Calculated properties

PBEsol+D3(BJ) gives cubic AlSbO3 [No. 221] a V/N of 10.1 Å³/atom.

PET-MAD-S 1.6 (machine-learned potential) predicts that V [Im-3m] has a V/N of 13.5 Å³/atom. In experiments on it, the volume is 13.73 Å³/atom (diffraction).

MACE-MPA-0 (machine-learned potential) gives hexagonal WAs [No. 186] a V/N of 17.3 Å³/atom.

WC gives trigonal SnGeSi6 [No. 156] (1 + 1 superlattice) a V/N of 22.3 Å³/atom.